First-principles data

Calculations on TiTaCo6 (space group #123) (biaxial ε_∥ = +3%, (100) plane) with DFT-PBEsol yield a density of states within about 0.2 eV of the Fermi energy of 1.116 states/eV per atom, a DOS spin polarization near E_F of -70.92 % and a maximum local spin moment of 1.044 Bohr magnetons.
With PET-MAD-S 1.6 (machine-learned potential), we obtain for AgIn2 (space group #160) (uniaxial strain ∥ [11-20]: +1.5%) (remark: doubtful: the cells may differ in a second way, such as a distortion that only some of them made, so their differences needn't come from the stated change) an energy difference ΔE with respect to the unstrained lattice of -11.56 meV per atom and a tension-positive uniaxial stress of 1.050 GPa.
With DFT (LDA), we obtain for TaWMoP3 (space group #156) (uniaxial strain ∥ [0001]: +3%) (remark: doubtful: the k-mesh, or the interpolation on it, may be too coarse) a density of states within about 0.2 eV of the Fermi energy of 0.432 states/eV per atom.
Calculations on In2NAs (space group #31) (biaxial ε_∥ = +1.2%, (001) plane) with PW91 yield a mean in-plane stress σ_∥ (positive = tensile) of 1.460 GPa.
When NiSi2 (Fm-3m) at ambient pressure is measured, the plasma energy is 4.6 eV (Drude fit to optical constants). With DFT (LDA), we obtain for NiSi2 (space group Fm-3m) (at 16 GPa) a density of states within about 0.2 eV of the Fermi energy of 0.281 states/eV per atom, a mean Fermi speed of 6.180 10⁵ m/s, a direction-averaged Drude plasma frequency of 5.395 eV and a product of resistivity and electron mean free path, averaged over directions of 13.17 10⁻¹⁶ Ω m².
Calculations on Al2PAs (space group Pm) with GFN1-xTB (tight binding) yield an isotropic shear modulus μ (Hill approximation) of 33.23 GPa, a Young's modulus (Voigt–Reuss–Hill average) of 85.88 GPa, an isotropic Poisson ratio (VRH) of 0.292, an empirical Vickers hardness estimate of 5.018 GPa, a polycrystalline longitudinal sound velocity of 6.050 km s⁻¹ and a speed of sound (shear waves, polycrystal) of 3.278 km s⁻¹.
Calculations on SnCSi6 (space group #111) (biaxial ε_∥ = -1.5%, (001) plane) with HSEsol yield a calculated lowest direct bandgap of 0.372 eV.
Calculations on Pb3S2Se (space group #164) with DFT (LDA) yield a formation energy of -0.7 eV per atom.
With PBE+D3(BJ), we obtain for elemental sulfur (space group #154) (uniaxial strain ∥ [1-100]: +3%, transverse dimensions constant) a nearest-neighbor distance averaged over all atoms of 2.084 Å, a shortest bond length from S to its first coordination sphere of 2.084 Å and a longest S bond length in the first coordination shell of 2.084 Å.
With DFT-PBEsol, we obtain for Sn2ZrHfO6 (space group #25) a volume of 14 Å^3/atom.
With DFT-PBEsol, we obtain for ZrMoN2 (space group #164) a volume of 11 Å^3/atom.
Calculations on α-lithium aluminium oxide (biaxial ε_∥ = -2.4%, (0001) plane) with HSE06@PBE yield a calculated lowest direct bandgap of 8.902 eV.
With hybrid DFT (HSE06), we obtain for Cs2LiSbBr6 (space group #123) a calculated energy gap of 0.3 eV.
With vdW-DF-C09, we obtain for MgAg2Sc (space group Fm-3m) a density of states within about 0.2 eV of the Fermi energy of 0.680 states/eV per atom, a mean Fermi speed of 5.143 10⁵ m/s, an isotropic shear modulus μ (Hill approximation) of 35.26 GPa, a Young's modulus (Voigt–Reuss–Hill average) of 93.22 GPa, a single-crystal elastic constant C11 of 112.8 GPa and a single-crystal elastic constant C12 of 74.32 GPa.
In the lab, MgS (Fm-3m) shows a volume of 17.61 Å³/atom (diffraction). Calculations on rock-salt MgS (space group Fm-3m) with DFT-PBE yield a volume of 18 Å^3/atom.
With PW91, we obtain for SnBi2Sb2Te7 (space group #164) (remark: doubtful: the gap is so narrow that the bands may be crossed or inverted) a calculated energy gap of 0.1 eV.
With DFT (r2SCAN), we obtain for WMo3C4 (space group #194) (biaxial ε_∥ = +2.4%, (0001) plane) a lattice strain Δd/d_0 of the (0001) planes of -1.262 %.
When unstrained Cs2PtBr6 (Fm-3m) is measured, the optical gap is 1.88 eV (powder). With DFT-PBEsol, we obtain for cesium hexabromoplatinate(IV) (space group #225) (in the Cs2PtCl6 lattice) a calculated lowest direct bandgap of 1.006 eV.
With rev-vdW-DF2, we obtain for GaBN2 (space group #187) an electron effective mass of 0.60 m_e.
With MACE-MPA-0 (machine-learned potential), we obtain for TaNb7P8 (space group #10) a bulk modulus of 117 GPa.
With DFT-PBE, we obtain for Cd5S2SeTe2 (space group #119) (uniaxial strain ∥ [001]: -2.4%) a mean ε_trans of 0.958 %.
Calculations on GdYNi7 (space group #166) with PBE+U yield a lattice parameter along the a axis of 4.948 Å and a c of 36.09 Å.
Calculations on a 2D form of hafnium(IV) selenide with DFT-PBEsol yield a minimum optical phonon frequency ω_min at the Γ point (imaginary modes negative) of 96.94 cm^-1.
Calculations on CuCNTe (space group #160) with MACE-MPA-0 (machine-learned potential) (remark: without LO-TO splitting) yield a top zone-centre optical mode of 2221 cm^-1.